We ran SCAN on W2CrMoO12 (Imm2) and found that its computed energy band gap is 0.3 eV.
We ran GGA-PBE on Rh2O3(II)-type In<sub>2</sub>O<sub>3</sub> (under biaxial strain of +1.5% in the (001) plane, other dimensions fixed) and found that its computed energy band gap is 0.6 eV. In experiments on unstrained In2O3 (Ia-3), the band gap is 2.8 eV (indirect).
When InN (+2% equibiaxial strain in (10-10)) is calculated with revPBE, the computed energy band gap is 0.0 eV. In experiments on unstrained InN (P63mc), the band gap is 0.7 eV (photoluminescence).
We ran PBE0 on Mg2Ti3O8 (P63mc) and found that its computed energy band gap is 5.0 eV.
We ran GGA-PBEsol on TiWCr2C2 (P4mm) and found that its computed energy band gap is 0.0 eV.
We ran HSE06@PBE on PdPtSe<sub>3</sub>S (P2<sub>1</sub>, monoclinic) (+3% axial strain in the [010] direction) and found that its computed energy band gap is 0.7 eV.
We ran HSE06 hybrid DFT on ordered Hf<sub>0.5</sub>Ti<sub>0.5</sub>O<sub>2</sub> (Pc, monoclinic) and found that its computed energy band gap is 4.5 eV. When Hf0.5Ti0.5O2 (orthorhombic, Pbcn) is measured, the optical gap is 3.42 eV (nanostructure, nanocrystalline sputtered film, allowed indirect transition, optical transmission).
We ran PBE0@PBE on Ga3AlN4 (P-43m) (+2% biaxial strain in the (001) plane, other dimensions held) and found that its computed energy band gap is 3.9 eV. In experiments on Al0.25Ga0.75N (alloy, amorphous), the optical gap is 4.1 eV (film, from transmission cutoff near 300 nm, UV-visible transmission).
We ran r2SCAN meta-GGA on a nanosheet of Ta<sub>2</sub>PdS<sub>4</sub>Se<sub>2</sub> and found that its computed energy band gap is 0.0 eV.
When SnCdS<sub>3</sub> (R3m, rhombohedral) (+3% axial strain in the [1-100] direction) is calculated with DFT-LDA, the computed energy band gap is 0.0 eV.
When ordered In<sub>0.5</sub>Ga<sub>0.5</sub>Se (P4/ncc, tetragonal) is calculated with DFT-LDA, the computed energy band gap is 0.0 eV.
We ran GGA-PBE on CdZnSSe (Pmm2) (+1.6% biaxial strain in the (001) plane) and found that its computed energy band gap is 0.9 eV. Measurements on Cd0.5Zn0.5S0.5Se0.5 (wurtzite, P63mc) find a band gap of 2.43 eV (film, 300 K, optical transmission).
When ordered In<sub>0.5</sub>Sc<sub>0.5</sub>N (Cm, monoclinic) is calculated with r²SCAN0, the computed energy band gap is 3.5 eV.
When ordered ZnS<sub>0.8</sub>Se<sub>0.2</sub> (I-4m2, tetragonal) (-2.4% equibiaxial strain in (001)) is calculated with optB88-vdW, the computed energy band gap is 1.8 eV.
When ordered Mg<sub>0.5</sub>Zn<sub>0.5</sub>Se (P-4m2, tetragonal) (+0.5% equibiaxial strain in (100)) is calculated with LAK, the computed energy band gap is 2.7 eV.
When WSe2 (P63/mmc) (on the lattice of HfSe2) is calculated with DFT-LDA, the computed energy band gap is 0.0 eV. In the lab, unstrained WSe2 (phase not stated) shows a band gap of 1.2 eV (multilayer, approximate).